{"compound": "hafnium monosilicide", "space_group": "Cmmm, no. 65", "lab value": "HfSi (Pnma): volume 16.97 Å³/atom (diffraction)", "method": "revPBE", "volume [Å³/atom]": 17.9}
{"compound": "FeCoZnSi", "space_group": "F-43m, no. 216", "system": "under 9 GPa", "method": "PBE", "volume [Å³/atom]": 11.5}
{"compound": "PbHgF₃", "space_group": "R3c, no. 161", "method": "PBEsol", "volume [Å³/atom]": 17.2}
{"compound": "PtSeTe", "space_group": "P3m1, no. 156", "system": "ordered P3m1 structure with 100% unlike-atom pairs", "method": "PBE+D3(BJ)", "volume [Å³/atom]": 21.8}
{"compound": "CaZn5O6", "space_group": "P31m", "method": "rigid-ion Morse (force field)", "volume [Å³/atom]": 12.5}
{"compound": "Na2LiAlH6", "space_group": "Fm-3m", "system": "+1% uniaxial strain along [110]", "method": "PET-OMAD-S (machine-learned potential)", "volume [Å³/atom]": 9.7}
{"compound": "copper", "space_group": "Fm-3m, no. 225", "system": "+0.8% (001) biaxial strain", "lab value": "unstrained Cu (Fm-3m): volume 11.81 Å³/atom (diffraction)", "method": "GFN1-xTB (tight binding)", "volume [Å³/atom]": 14.0}
{"compound": "HfZr₂TiSe₈", "space_group": "P-42m, no. 111", "method": "PBE", "volume [Å³/atom]": 23.6}